crystal, symmetry, case, method, remark, result, experiment
Mg2ZnSe2Te, I-4m2, -, PET-OMat-S (machine-learned potential), -, lowest zone-centre optic mode frequency (negative when imaginary) 49.46 cm⁻¹, -
ordered ZnS0.2Te0.8, R3m, -, r²SCAN, -, harmonic average of the effective mass of holes over crystal directions 0.256 mₑ, -
Cs3K2AuSb2, R-3m, "+2.4% (0001) biaxial strain, out-of-plane dimension fixed", r²SCAN, -, strain energy per atom 5.884 meV/atom; average of the two in-plane principal stresses (tension taken as positive) 0.893 GPa, -
TiCo2Ge, Fm-3m, +1% biaxial strain in the (110) plane, LDA, -, D(E) averaged from about 0.2 eV below to about 0.2 eV above EF 0.897 states/eV per atom; mean Fermi speed 1.845 10⁵ m/s; spin polarisation near the Fermi level -16.09 %; highest spin magnetic moment among all atomic sites 0.726 Bohr magnetons; strain energy per atom 2.424 meV/atom; average of the two in-plane principal stresses (tension taken as positive) 3.293 GPa, -
Cd2SnSiAs4, I-42m, uniaxially strained by +2.4% along [100], GGA-PBEsol, without LO-TO splitting, highest optical phonon frequency at Γ 379 cm⁻¹, -
Li2RbPSe2S2, Fmm2, -, PET-OMat-S (machine-learned potential), -, Hill shear modulus 12.75 GPa; Young's modulus E in the Hill approximation 32.67 GPa; highest zone-center phonon frequency of the computed cell 518.4 cm⁻¹; mixing energy relative to Li2RbPS4 and Li2RbPSe4 in the I-42m structure 5.547 meV/atom; Poisson's ratio from the Hill-averaged bulk and shear moduli 0.281; vL (polycrystal) 3.765 km/s, -
tetragonal rutile SnO2, -, uniaxially strained by +1.2% along [100], PET-OMat-S+D3(BJ) (machine-learned potential), -, average volume per atom 12 Å³ per atom, unstrained SnO2 (P42/mnm): volume 11.91 Å³/atom (diffraction)
AlInGaAsP2, C2221, -, SOGGA, doubtful, "mean high-frequency relative permittivity 10.76; n_avg (long-wavelength limit, mean over directions) 3.281", -
Al2SiTe, I-42d, -, GGA-PBEsol, doubtful, electron effective mass 0.33 mₑ, -
TiV3C2P2, P3m1, -, r²SCAN, -, length of lattice vector a 3.092 Å; cell length c 10.98 Å; theoretical density 5.234 g/cc; average nearest-neighbor distance 2.166 Å, -
TiNi2, Fd-3m, uniaxially strained by -1.6% along [001], GGA-PBEsol, -, lowest zone-centre optic mode frequency (negative when imaginary) -41.06 cm⁻¹, -
CsIrSe2, R3m, -, r²SCAN, -, theoretical minimum direct band gap 1.467 eV, -
Sr2TeI2, P-3m1, "+2% biaxial strain in the (0001) plane, other dimensions held", HSE06+D3, without LO-TO splitting, highest optical phonon frequency at Γ 144 cm⁻¹, -
NbTi3Sb2P2, P3m1, uniaxially strained by +1.5% along [0001], GGA-PBEsol, -, theoretical band-gap energy 0.0 eV, -
SrLi2S2, P-3m1, -, r²SCAN, -, electron effective mass 0.65 mₑ, -
HfPtS3Se, Cm, -, TM, -, electron effective mass 0.46 mₑ, -
ZrMoNiSi3, Amm2, fixed ZrHfNiSi3 cell, GGA-PBEsol, -, lowest zone-centre optic mode frequency (negative when imaginary) 122.2 cm⁻¹, -
LaOBr, P4/nmm, at 1.5 GPa, optB88-vdW, without LO-TO splitting, highest optical phonon frequency at Γ 441 cm⁻¹, -
WSn3S5Se3, Pm, -, r²SCAN+rVV10, -, average volume per atom 24 Å³ per atom, -
ordered Hg0.2Zn0.8Te, I-4m2, +3.6% [100]/[001] shear strain, GGA-PBEsol, -, lowest zone-centre optic mode frequency (negative when imaginary) 24.97 cm⁻¹, -
CsHg2, Imma, -, r²SCAN, -, D(E) averaged from about 0.2 eV below to about 0.2 eV above EF 0.656 states/eV per atom, -
Eu2FeH6, Fm-3m, (001) in-plane biaxial strain of +1%, GGA-PBEsol, -, average volume per atom 10 Å³ per atom, -
InNiF6, R-3, +3% uniaxial strain along [0001], r²SCAN+rVV10, -, theoretical band-gap energy 0.9 eV, -
Cu2B2S3Se, C2, -, PET-OMat-S (machine-learned potential), -, lowest zone-centre optic mode frequency (negative when imaginary) 77.16 cm⁻¹, -